Computed values

MS-B86bl predicts that Ga at the Zn position (site 4 of 4) in HgZn2Te3 (Pm, monoclinic) (1 of 8 replaced) (remark: doubtful: it includes the strain energy of another functional's geometry) has a ΔE_sub of 0.86 eV.
vdW-DF2 predicts that a neutral Bi-on-Pd antisite (site 1 of 3) in Pd8In2Bi (P4/mmm) (33-atom cell, from the pure elements) (remark: doubtful: it includes the strain energy of another functional's geometry) has a formation energy of 2.52 eV.
DFT-HSE06 predicts that an ordered Ge0.25Si0.75(100) slab (Pmmn, orthorhombic) (film thickness: 7.8 Å, termination: H) has a VBM depth below vacuum of 5.04 eV.
N12 predicts that N at the C position in Al2CO (aluminium monoxycarbide) (P-4m2, tetragonal) (1 of 8 replaced) (remark: doubtful) has a net magnetic moment of the simulation cell (spin only) of 0.333 Bohr magnetons and a largest on-site spin moment of 0.004 Bohr magnetons.
TASK gives a neutral vacancy on the As sublattice in KCaAs (P4/nmm, tetragonal) (simulation box of 24 atoms) a theoretical energy gap between occupied and unoccupied states of 0.721 eV.
r2SCAN+rVV10 gives SiBi4Se7 (P-3m1, trigonal) an a of 4.093 Å and a lattice constant c of 22.69 Å.
HSE06+D3 predicts that a freestanding sheet of LiTlCl4 (C2/m, monoclinic) (N = 2 layers) has a VBM depth below vacuum of 8.93 eV.
DFT-PBEsol gives a neutral Au-on-Ca antisite defect (14-fold site) in Ca4Au5In (P4/mmm, tetragonal) (simulation box of 40 atoms) a density of states within about 0.4 eV of the Fermi energy of 0.492 states/eV per atom.
HSE12 predicts that LuFe4Ge2 (P4_2/mnm, tetragonal) has a density of states within about 0.4 eV of the Fermi energy of 0.388 states/eV per atom, a degree of spin polarisation around EF of -30.10 % and a largest on-site spin moment of 2.962 Bohr magnetons. Experiment gives it an ordered moment of 0.44 μB (for Fe, in the low-temperature orthorhombic phase, by neutron diffraction).
DFT-HSE06 gives Hf6Zr2C4N (C2/m, monoclinic) a heat of formation of -1.01 eV/atom.
DFT-r2SCAN predicts that a Cs2ScCoBr6(10-10) slab (P-3m1, trigonal) (6.6 Å thick) has an average nearest-neighbor distance of 2.846 Å, a film thickness (nucleus to nucleus) of 4.232 Å and a shortest interatomic contact of 2.598 Å.
DFT-r2SCAN predicts that Al at the Ge position (site 1 of 2) in Ti2Ge (P31m, trigonal) (1 of 9 replaced) has a density of states within about 0.4 eV of the Fermi energy of 0.698 states/eV per atom.